{"formula": "PtRh3Al4", "sg": "Im-3m", "xc": "r2SCAN", "cell volume per atom [A^3/atom]": 13.5}
{"formula": "cubic antiperovskite Na3TeH", "xc": "HSE06", "cell volume per atom [A^3/atom]": 21.1}
{"formula": "Mg2Ge2SbAs2P", "sg": "C2", "xc": "HSE12", "cell volume per atom [A^3/atom]": 25.2}
{"formula": "RuNi2Cu2Al5", "sg": "Amm2", "xc": "HSE12s", "cell volume per atom [A^3/atom]": 12.5}
{"formula": "WPt2Al4", "sg": "C2/m", "xc": "OFR2", "cell volume per atom [A^3/atom]": 15.5}
{"formula": "Fe2Pd12ZnHg", "sg": "I4/mmm", "xc": "PBEsol", "cell volume per atom [A^3/atom]": 14.5}
{"formula": "RhCo2", "sg": "P4/nmm", "xc": "PET-OMat-S (machine-learned potential)", "cell volume per atom [A^3/atom]": 12.0}
{"formula": "Hg3Zn3Se4Te2", "sg": "Cm", "xc": "HSE06", "cell volume per atom [A^3/atom]": 28.2}
{"formula": "TaTi3Rh4Cu16", "sg": "P-43m", "xc": "PET-OMat-S (machine-learned potential)", "cell volume per atom [A^3/atom]": 12.9}
{"formula": "ordered In0.625Ga0.375", "sg": "Fmmm", "xc": "r²SCAN-L", "cell volume per atom [A^3/atom]": 24.1}
{"formula": "SrAu2Al2", "sg": "P4/nmm", "xc": "PBEsol", "cell volume per atom [A^3/atom]": 20.8}
{"formula": "Ba2CoNaN", "sg": "P4/mmm", "xc": "r2SCAN", "cell volume per atom [A^3/atom]": 25.2}
{"formula": "Cs7NaTe8", "sg": "Cm", "xc": "PET-OMat-S+D3(BJ) (machine-learned potential)", "cell volume per atom [A^3/atom]": 42.6}
{"formula": "CaCu3Si3GeO12", "sg": "R-3", "xc": "r2SCAN", "cell volume per atom [A^3/atom]": 8.6}
{"formula": "Nb2BAs", "sg": "P63/mmc", "xc": "SevenNet-0 (machine-learned potential)", "cell volume per atom [A^3/atom]": 15.3}
{"formula": "Cs2PdNiH6", "sg": "P-3m1", "xc": "PBEsol", "cell volume per atom [A^3/atom]": 16.3}
{"formula": "ScZr3N4", "sg": "Pm-3m", "xc": "N12", "cell volume per atom [A^3/atom]": 11.5}
{"formula": "LiGaO2", "sg": "I-42d", "xc": "r2SCAN", "cell volume per atom [A^3/atom]": 10.7, "observed": "LiGaO2 (Pna21): volume 10.75 Å³/atom (diffraction)"}
{"formula": "Sb4In2SeS7Cl2", "sg": "P1", "xc": "PBEsol", "cell volume per atom [A^3/atom]": 22.2}
{"formula": "Na2MoF6", "sg": "P-31m", "xc": "PBEsol", "cell volume per atom [A^3/atom]": 13.6}
{"formula": "Cs2MnF2Cl4", "sg": "I4/mmm", "xc": "r2SCAN", "cell volume per atom [A^3/atom]": 27.8}
{"formula": "BaVNiAsP", "sg": "C2221", "xc": "r2SCAN", "cell volume per atom [A^3/atom]": 20.4}
{"formula": "Rh5NiAl4", "sg": "P4/mmm", "xc": "MACE-MPA-0 (machine-learned potential)", "cell volume per atom [A^3/atom]": 13.4}
{"formula": "Al4AsSb3", "sg": "I-42m", "xc": "MACE-MPA-0 (machine-learned potential)", "cell volume per atom [A^3/atom]": 28.1}